Computed values

* zinc-blende InP, under biaxial strain of +2% in the (110) plane: DFT-LDA (remark: without LO-TO splitting) highest zone-center phonon 299 cm⁻¹; vs measured: unstrained InP (zinc blende, F-43m): highest zone-centre phonon = 305 cm⁻¹ (single crystal, 300 K, Raman scattering)
* HgCd₂SSe₂ (P3m1): PBEsol+D3(BJ) (remark: without LO-TO splitting) highest zone-center phonon 275 cm⁻¹
* MnGeO₃ (Pmma): r²SCAN+rVV10 (remark: not the ground state; without LO-TO splitting) highest zone-center phonon 793 cm⁻¹
* PtSn₂S₃Se₃ (P3m1), uniaxial strain ∥ [0001]: -2.4%: r²SCAN+D3(BJ) (remark: without LO-TO splitting) highest zone-center phonon 336 cm⁻¹
* Mg2CuAlSe4 (I-42m), -1.5% biaxial strain in the (100) plane: DFT (PBEsol) (remark: without LO-TO splitting) highest zone-center phonon 349 cm⁻¹
* Bi₂Li₅Rb (P3m1): SG4 (remark: without LO-TO splitting) highest zone-center phonon 426 cm⁻¹
* IrLiSe₂ (P3̄m1): DFT (r2SCAN) (remark: without LO-TO splitting) highest zone-center phonon 284 cm⁻¹
* FeMgO₂ (I4₁/amd): DFT (PBEsol) (remark: without LO-TO splitting) highest zone-center phonon 484 cm⁻¹
* Hf2NbRh6Zn3 (Immm), -2.25% uniaxial strain along [010]: MACE-MPA-0 (machine-learned potential) (remark: without LO-TO splitting) highest zone-center phonon 206 cm⁻¹
* Au2In2BiSb (P-4m2), +3% biaxial strain in the (001) plane: DFT (PBEsol) (remark: without LO-TO splitting) highest zone-center phonon 132 cm⁻¹
* Zn₅S₂Se₃ (R3m): DFT (PBEsol) (remark: without LO-TO splitting) highest zone-center phonon 327 cm⁻¹
* GaCo₃Sc₂ (R3̄m), uniaxial strain ∥ [11̄00]: -0.5%: PET-OMat-S (machine-learned potential) (remark: without LO-TO splitting) highest zone-center phonon 333 cm⁻¹
* Ga3AlP2Sb2 (Cmm2): PET-OMAD-S (machine-learned potential) (remark: without LO-TO splitting) highest zone-center phonon 386 cm⁻¹
* In₂CaTe₄ (I4/m): PET-OMAD-S (machine-learned potential) (remark: without LO-TO splitting) highest zone-center phonon 190 cm⁻¹
* LuLiC₂O₆ (R3̄), uniaxial strain ∥ [0001]: +2.4%: DFT (PBEsol) (remark: without LO-TO splitting) highest zone-center phonon 1429 cm⁻¹
* BiScCsH (P3m1): DFT (r2SCAN) (remark: without LO-TO splitting) highest zone-center phonon 1363 cm⁻¹
* Ir₄Sb₄Se₃S (R3): PET-OMAD-S (machine-learned potential) (remark: without LO-TO splitting) highest zone-center phonon 339 cm⁻¹
* Zn₂Cu₃Sb (P3̄m1): DFT (PBEsol) (remark: without LO-TO splitting) highest zone-center phonon 198 cm⁻¹
* Tl₂MoNaF₆ (Fm3̄m): DFT (r2SCAN) (remark: without LO-TO splitting) highest zone-center phonon 532 cm⁻¹
* SrAgBi (I41md): MACE-MPA-0 (machine-learned potential) (remark: without LO-TO splitting) highest zone-center phonon 133 cm⁻¹
* SO₂ (P4₂/mbc): HSE06+D3(BJ) (remark: without LO-TO splitting) highest zone-center phonon 1300 cm⁻¹; vs measured: SO2 (Aea2): highest zone-centre phonon = 1322 cm⁻¹ (infrared absorption)
* ZnAgCaSi₂ (I4̄m2), under biaxial strain of -1.5% in the (001) plane: HSEsol (remark: without LO-TO splitting) highest zone-center phonon 473 cm⁻¹
* WV₄ (R3̄m): PET-MAD-S 1.6 (machine-learned potential) (remark: without LO-TO splitting) highest zone-center phonon 248 cm⁻¹
* MnRh2 (C2/m), on the lattice of MnPd2: SevenNet-0 (machine-learned potential) (remark: without LO-TO splitting) highest zone-center phonon 196 cm⁻¹
* Zr3InC (Pm-3m): HSE03 (remark: without LO-TO splitting) highest zone-center phonon 571 cm⁻¹
* AlCuNiZr (P6̄m2): SevenNet-l3i5 (machine-learned potential) (remark: without LO-TO splitting) highest zone-center phonon 317 cm⁻¹
* Sb₂Se₂Te (R3̄m), uniaxial strain ∥ [112̄0]: -2%: r²SCAN+D3(BJ) (remark: without LO-TO splitting) highest zone-center phonon 200 cm⁻¹
* AlInAsSb (Pmm2): DFT (r2SCAN) (remark: without LO-TO splitting) highest zone-center phonon 340 cm⁻¹
* RhAsSe (Pca2₁): DFT (PBEsol) (remark: without LO-TO splitting) highest zone-center phonon 284 cm⁻¹
* RhCaGe₃ (I4mm): DFT (PBEsol) (remark: without LO-TO splitting) highest zone-center phonon 260 cm⁻¹
* YInOSe2 (P4/nmm): DFT-LDA (remark: without LO-TO splitting) highest zone-center phonon 502 cm⁻¹
* wolframite-type MoNiO₄, uniaxial strain ∥ [100]: +2.4%: DFT (r2SCAN) (remark: not the ground state; without LO-TO splitting) highest zone-center phonon 832 cm⁻¹; vs measured: unstrained MoNiO4 (P2/c): highest zone-centre phonon = 852 cm⁻¹ (polycrystal, 295 K, Raman spectroscopy)